AgCuIrMg3Y3 (P3) was studied in rMS-RPBEl, where its density of states within about 0.4 eV of the Fermi level equals 0.746 states/eV per atom.
Within MACE-MPA-0 (machine-learned potential), a (10-10) slab of AlCr2 (P-3m1) (10.5 Å thick) is found to have a surface energy of 2.8 J/m².
CoVO4 (Cmcm) was studied in HISS, where its calculated smallest direct gap equals 4.204 eV.
A (11-20) slab of GaRhSr2 (R3m) (6.4 Å thick) was studied in r2SCAN meta-GGA, where its density of states within about 0.2 eV of the Fermi level equals 0.777 states/eV per atom.
Within HSE06 hybrid DFT, a neutral Ru vacancy (next to 2 Mo, 5 Ru, 2 Ta and 4 W) in Ta2W2MoRu5 (P2/m) (30-atom cell) is found to have a density of states within about 0.4 eV of the Fermi level of 0.358 states/eV per atom.
Within vdW-DF, S_{Se} (next to 1 Cd, 2 Hg and 1 Zn) in Cd2HgSe6Zn3 (Cm) (sublattice concentration 1/18) is found to have a calculated widest gap near the Fermi level of 0.777 eV and a calculated gap between filled and empty levels of 0.777 eV.
Within HSE06 hybrid DFT, Cu4Ge2SSeTe4 (Cm) is found to have a density of states within about 0.4 eV of the Fermi level of 0.190 states/eV per atom.
Within DFT (PBEsol), BiCoO3 (Pnma) is found to have a formation energy of -1.1 eV per atom.
NbRu6Ta2Ti3 (I4mm) was studied in r2SCAN meta-GGA, where its density of states within about 0.4 eV of the Fermi level equals 1.038 states/eV per atom.
NiO6Ta2 (P4_2/mnm) was studied in DFT (PBEsol), where its largest spin moment on one atom equals 1.559 μB. Measurements on it find an ordered moment of 1.93 μB (for Ni, at 2 K, by neutron diffraction, on a powder).
As2At3PSr6 (C2/m) was studied in PET-MAD-S 1.6 (machine-learned potential), where its formation energy equals -1.6 eV per atom.
Within HSE06 hybrid DFT, a (110) slab of In4Sc5Zr (P4/mmm) (9.3 Å thick) is found to have a work function of 3.7 eV.
Within PET-OMat-S (machine-learned potential), a (11-20) slab of Co2Fe3Ni (P3m1) (6.1 Å thick) (remark: not the ground state) is found to have a surface energy of 2.4 J/m².
Se_{O} (site 1 of 2) in CaNi4O8 (R-3m) (sublattice concentration 1/16) was studied in revPBE0, where its calculated widest gap near the Fermi level equals 2.080 eV, its calculated gap between filled and empty levels equals 2.080 eV, its net spin moment of the cell equals 4 μB and its largest spin moment on one atom equals 1.741 μB.
The (110) surface of Cu7Al3 (C2/m) (7.1 Å film) was studied in DFT-LDA (remark: doubtful: it includes the strain energy of another functional's geometry), where its surface energy equals 1.9 J/m².
A (110) slab of B2 CoSc (8.7 Å thick) was studied in HSE06 hybrid DFT, where its calculated band gap equals 0.0 eV. Measurements on bulk CoSc (CsCl type, Pm-3m) find a band gap of 0 eV (a metal, no gap).